| formula | symmetry | case | method | remark | result | measured |
|---|---|---|---|---|---|---|
| Ag2C4N4S4Zn | No. 15 | uniaxial [100] strain of +1.5% | PBEsol | - | unit-cell edge length a 19.76 angstrom; unit-cell parameter b 7.703 angstrom; c 7.945 angstrom; crystal density 2.832 g cm⁻³; average nearest-neighbor distance 1.528 angstrom; min. C–1NN distance 1.176 angstrom | - |
| AlF4K | No. 119 | using the KGaF4 cell parameters | PBEsol | - | hole eff. mass (directional harmonic avg.) 4.026 m₀ | - |
| CoFe | Cmmm | +1.5% uniaxial strain along [001] | SevenNet-l3i5 (machine-learned potential) | - | strain energy Es 0.628 meV per atom; axial stress under uniaxial loading (tensile positive) 1.521 GPa | - |
| S3Se5Ta4 | No. 6 | under biaxial strain of -1% in the (001) plane | PBE+D3(BJ) | - | strain energy Es 3.500 meV per atom; average in-plane normal stress (+ tensile, − compressive) -2.360 GPa | - |
| HfN6Ti5 | No. 12 | uniaxial [100] strain of +0.8% | GFN1-xTB (tight binding) | - | V/N 9 Å^3/atom | - |
| S4SnZr | - | nanosheet | HSE06 | - | E_vac − E_VBM 7.2 eV | - |
| VReS2Se2 | P3m1 | - | PBE+D3(BJ) | - | crystal density 7.260 g cm⁻³; average nearest-neighbor distance 2.403 angstrom; unit-cell edge length a 3.201 angstrom; c 11.84 angstrom; average nearest-neighbor distance at the 6-coordinate V site 2.396 angstrom | - |
| CLiS2 | No. 14 | - | SevenNet-0 (machine-learned potential) | - | V/N 17 Å^3/atom | - |
| Au | Fm-3m | - | PBEsol | - | mean density of states in a window of roughly ±0.2 eV centred on EF 0.283 states/eV per atom; mean Fermi speed 13.39 10⁵ m/s; polycrystalline shear modulus in the Voigt-Reuss-Hill approximation 24.20 GPa; Young's modulus (Voigt–Reuss–Hill average) 69.41 GPa; second-order elastic constant C11 194.0 GPa; second-order elastic constant C12 166.9 GPa | shear modulus 27 GPa (fcc), Young's modulus 80 GPa (fcc, 293 K), C11 192.44 GPa (single crystal, 296.5 K), C12 163 GPa (fcc, 298 K) |
| Cd2SSe | No. 186 | - | PBEsol | doubtful | V/N 26 Å^3/atom | - |
| Li2MgO6Si2 | No. 148 | - | PBE | - | calculated bandgap 3.5 eV | - |
| Hg2S2SeSn2Te | No. 25 | - | LAK | doubtful: it includes the strain energy of another functional's geometry | ΔEf -0.1 eV atom⁻¹ | - |
| Ga4N5Y | No. 166 | - | SevenNet-0 (machine-learned potential) | - | polycrystalline shear modulus in the Voigt-Reuss-Hill approximation 71.99 GPa; Young's modulus (Voigt–Reuss–Hill average) 195.3 GPa; second-order elastic constant C11 355.5 GPa; second-order elastic constant C12 179.6 GPa; second-order elastic constant C13 145.0 GPa; second-order elastic constant C33 390.8 GPa | - |
| CdI2-type HfSe2 | - | +3.6% shear, axes [11-20] and [0001] | rev-vdW-DF2 | - | hole eff. mass (directional harmonic avg.) 0.276 m₀; strain energy Es 1.157 meV per atom; shearing stress 0.408 GPa | - |
| Al2La3O9Ti | No. 123 | under biaxial strain of +2% in the (001) plane | PBEsol | - | V/N 12 Å^3/atom | - |
| Hf2PbS6Sr | No. 38 | - | MACE-MPA-0 (machine-learned potential) | - | polycrystalline shear modulus in the Voigt-Reuss-Hill approximation 26.37 GPa; Young's modulus (Voigt–Reuss–Hill average) 67.88 GPa; Hill-averaged Poisson ratio 0.287; longitudinal wave speed cL in a polycrystal 3.873 km s⁻¹; polycrystalline transverse sound velocity 2.116 km s⁻¹; θD from the mean sound velocity 244.2 K | - |
| Al2O5Sn | No. 63 | - | AM05 | doubtful | hole eff. mass (directional harmonic avg.) 1.633 m₀ | - |
| AlBi2MnO6 | No. 87 | - | MACE-MPA-0 (machine-learned potential) | - | lowest zone-centre optic mode frequency (negative when imaginary) -180.3 cm^-1 | - |
| SeTe7W4 | No. 156 | - | LDA | - | ΔEf -0.2 eV atom⁻¹ | - |
| InScN2 | Pna21 | - | PBE | - | ΔEf -1.0 eV atom⁻¹ | - |
| NiAs-type MoN | P63/mmc | -4.5% uniaxial strain along [1-100], other dimensions held | LAK | - | mean density of states in a window of roughly ±0.2 eV centred on EF 0.454 states/eV per atom; mean Fermi speed 7.158 10⁵ m/s | - |
| ZrS2 | - | sheet | GLLB-SC | - | calculated bandgap 2.1 eV | - |
| MoReS3Se | - | sheet, -1% biaxial strain in its plane | PBEsol | - | mean density of states in a window of roughly ±0.2 eV centred on EF 0.512 states/eV per atom; strain energy Es 2.282 meV per atom; avg. in-plane σ2D (tension > 0) -1.339 N/m | - |
| Pt3SSe7Sn | No. 6 | - | PBE+D3(BJ) | - | mean density of states in a window of roughly ±0.4 eV centred on EF 0.204 states/eV per atom | - |
| GeMn4S8 | No. 216 | - | RPBE | - | mean density of states in a window of roughly ±0.4 eV centred on EF 0.312 states/eV per atom; electron spin polarization in an energy window around EF 29.77 %; largest local spin magnetic moment μ_spin 1.001 Bohr magnetons | - |
| Fe4O3S3 | R32 | - | TPSS | not the ground state | magnetic moment per atom 1.1 μB/atom | - |
| CdHg2Mg2Te5 | No. 119 | - | LDA | - | crystal density 6.027 g cm⁻³; average nearest-neighbor distance 2.774 angstrom; unit-cell edge length a 4.562 angstrom; c 31.78 angstrom; average nearest-neighbor distance at the 4-coordinate Te site 2.780 angstrom | - |
| HfIP | No. 156 | - | LDA | doubtful | me* 0.48 m₀ | - |
| HfPtSe4 | - | sheet | PBEsol | - | E_vac − E_VBM 5.5 eV | - |
| AlO2Rb | No. 227 | - | PET-MAD-S 1.6 (machine-learned potential) | - | V/N 16 Å^3/atom | volume 15.47 Å³/atom (diffraction) |
| CuFeMn2Sb2 | No. 160 | - | PET-OMat-S (machine-learned potential) | - | bulk modulus B0 90 GPa | - |
| Al2GeHfO6 | No. 123 | - | LAK | - | hole eff. mass (directional harmonic avg.) 2.157 m₀ | - |